Computed values

| Crystal | Space group | System | Method | Remark | Result | measured |
|---|---|---|---|---|---|---|
| tetragonal Sn2CGe | P-4m2, no. 115 | at 1.5 gigapascals | r²SCAN | without LO-TO splitting | top zone-centre optical mode 489 cm-1 | - |
| cubic CsTlCl3 | Fm-3m, no. 225 | - | DFT-LDA | - | directional harmonic mean hole mass ⟨1/m_h*⟩⁻¹ 0.581 m_0 | - |
| Lu2CoGe2 | C2/m | - | GGA-PBE | - | formation enthalpy -0.7 eV atom⁻¹ | - |
| orthorhombic RbAuSe | Cmcm, no. 63 | under biaxial strain of +4.5% in the (001) plane | GGA-PBEsol | - | maximum first-shell bond length around rubidium 4.149 Å; ε_zz (z normal to the (001) plane) -3.111 % | - |
| InTe | P63/mmc | - | PBEsol+D3 | - | calculated lowest direct bandgap 0.313 eV | InTe (P63/mmc): band gap = 2.1 eV (film, 1 layer, scanning tunnelling spectroscopy) |
| tetragonal ordered Sc0.25Ga0.5Al0.25N | P-42m, no. 111 | - | PET-OMat-S (machine-learned potential) | - | lowest zone-center optical phonon frequency (negative if imaginary) 179.8 cm-1 | - |
| cubic perovskite PbTiO3 | - | relaxed from Pmmm | GGA-PBEsol | - | volume 12 Å^3/atom | PbTiO3 (P4mm): volume = 12.67 Å³/atom (158 K, diffraction) |
| pyrite-type ZnSe2 | Pa-3, no. 205 | - | HSE | - | calculated lowest direct bandgap 1.875 eV | - |
| orthorhombic ZrMoCu6 | Pmm2, no. 25 | - | GGA-PBE | - | density of electronic states g(E) within roughly 0.2 eV on either side of the Fermi level 0.427 states/eV per atom | - |
| rhombohedral AuIn2Sn2Sb | R3m, no. 160 | - | PET-MAD-S 1.6 (machine-learned potential) | - | bulk modulus B_0 52 GPa | - |
| tetragonal ordered Mg0.5Hg0.5S | P-4m2, no. 115 | - | RPBE | - | volume 26 Å^3/atom | - |
| kochkarite (PbBi4Te7) | - | at 4 gigapascals | vdW-DF2 | - | calculated lowest direct bandgap 0.391 eV | PbBi4Te7 (P-3m1) at ambient pressure: band gap = 0.2 eV |